DFT results

## VSi₅C₆ (P3m1, #156)
r2SCAN results
near-Fermi-level density of states (DOS, window half-width ≈ 0.4 eV): 0.124 states/eV per atom
spin polarisation near the Fermi level: 67.99 %
largest atomic spin magnetic moment: 0.900 μ_B

## E-phase TiNiSi, +3% isotropic strain within the (001) plane
PBEsol results
lattice constant a: 6.275 Å
length of lattice vector b: 3.735 Å
unit-cell edge length c: 6.815 Å
crystal density: 5.599 g cm⁻³
mean nearest-neighbor separation: 2.403 Å
d_min(Si–first shell): 2.304 Å
expt.: TiNiSi (Pnma): a = 6.148, b = 3.67, c = 7.017 Å (diffraction, on the paper's own axes)

## Hg₃S₂Te (C2, #5), C2 atomic arrangement with 13% mixed pairs
PBE+D3(BJ) results
remark: doubtful
enthalpy of formation: -0.15 eV/atom

## Hg2ZnTe3 (C2), +1% uniaxial strain along [100], other dimensions held
PBE results
mean nearest-neighbor separation: 2.714 Å
d_min(Te–first shell): 2.693 Å
distance from Te to its farthest first-shell neighbor: 2.777 Å